First-principles data

Calculations on ordered SrHf0.5Zr0.5O3 (P4/mmm, no. 123) with PW91 yield a calculated smallest direct gap of 3.726 eV. With GGA-PBEsol, we obtain for ordered Si0.125Ge0.875 (Amm2, no. 38) (remark: doubtful: the gap is so narrow that the bands may be crossed or inverted) a calculated smallest direct gap of 0.167 eV. Experiment gives NbNO (P21/c) a band gap of 2.1 eV (film). Calculations on baddeleyite-type NbNO (P21/c, no. 14) (+3% uniaxial strain along [001]) with GLLB-SC yield a calculated smallest direct gap of 3.178 eV. Calculations on ordered ZnS0.5Se0.5 (P3m1, no. 156) (-0.75% biaxial strain in the (0001) plane) with HSE06@PBE yield a calculated smallest direct gap of 2.775 eV. Calculations on ordered Ga0.5Al0.5As (P3m1, no. 156) with GGA-PBEsol yield a calculated smallest direct gap of 0.891 eV. With TPSS, we obtain for ordered Si2.5Ge0.5N4 (Pm, no. 6) (-3% biaxial strain in the (001) plane) a calculated smallest direct gap of 4.441 eV. With PBE+D3(BJ), we obtain for MgI2 (P63mc) a calculated smallest direct gap of 3.765 eV. In the lab, SiC (cubic, F-43m) shows a smallest direct gap of 6.0 eV (300 K). With GFN1-xTB (tight binding), we obtain for 39R-silicon carbide a calculated smallest direct gap of 2.943 eV. Calculations on In3Cu5O4 (C2) (+2.25% biaxial strain in the (100) plane, other dimensions held) with GGA-PBE (remark: doubtful: the gap is so narrow that the bands may be crossed or inverted) yield a calculated smallest direct gap of 0.332 eV. Calculations on MgZn2Te3 (P3m1, no. 156) (at 2 GPa) with HSE06@PBE yield a calculated smallest direct gap of 2.209 eV. Measurements on NaBiS2 (alloy, Fm-3m) find a band gap of 1.4 eV (nanostructure, optical absorption). Calculations on sodium bismuth sulfide (NaBiS2) (P-6m2, no. 187) with HSE06 hybrid DFT yield a calculated smallest direct gap of 2.505 eV. As measured, BiOCl (P4/nmm) at ambient pressure has a smallest direct gap of 3.5 eV (298 K, optical absorption). With GW (G₀W₀@PBEsol), we obtain for tetragonal BiOCl (P4/nmm) (at 6 GPa) a calculated smallest direct gap of 3.797 eV. With GGA-PBE, we obtain for NaAgH2O2 (P21212, no. 18) (+3% uniaxial strain along [100], other dimensions held) a calculated smallest direct gap of 2.307 eV. With AM05, we obtain for LiCu7O4 (C2/m, no. 12) a calculated smallest direct gap of 0.936 eV. With HSE06@PBE, we obtain for spinel CdY2Se4 (+1.5% shear strain between [110] and [001]) a calculated smallest direct gap of 1.456 eV. Calculations on lanthanum yttrium oxide (LaYO3) (P3m1, no. 156) (+1.2% uniaxial strain along [1-100]) with HSE06@PBE yield a calculated smallest direct gap of 6.316 eV.